DFT results

- AuSnSb2 in Cmmm: mBEEF average volume per atom 25.1 A^3/atom
- LaPd2Au in #166: GGA-PBEsol average volume per atom 20.6 A^3/atom
- SrOs2O6 in P-31m: r²SCAN average volume per atom 14.0 A^3/atom
- CsNa2H2F in Immm: r²SCAN average volume per atom 18.6 A^3/atom
- CsCl-type RhIn, -1.6% biaxial strain parallel to (110): OFR2 average volume per atom 16.0 A^3/atom; vs experimental value: unstrained RhIn (Pm-3m): volume 16.32 Å³/atom (diffraction)
- Mg2Y6Ga3Si in #107, -2.4% biaxial strain parallel to (001): r²SCAN average volume per atom 23.6 A^3/atom
- copper aluminum disulfide in #194, under uniaxial strain of +2.4% in the [11-20] direction: MACE-MPA-0+D3(BJ) (machine-learned potential) average volume per atom 18.2 A^3/atom; vs experimental value: unstrained CuAlS2 (I-42d): volume 18.57 Å³/atom (diffraction)
- thallium gallium disulfide in #140: HSE06 average volume per atom 25.9 A^3/atom
- Y2ScInO in P4/mmm: r²SCAN average volume per atom 20.4 A^3/atom
- MoO2Br2 in Cc: rVV10 average volume per atom 22.7 A^3/atom
- L12 PdCu3: EAM (force field) average volume per atom 12.7 A^3/atom; vs experimental value: volume 12.56 Å³/atom (diffraction)
- AgYSn2 in P4/mmm: LDA average volume per atom 21.9 A^3/atom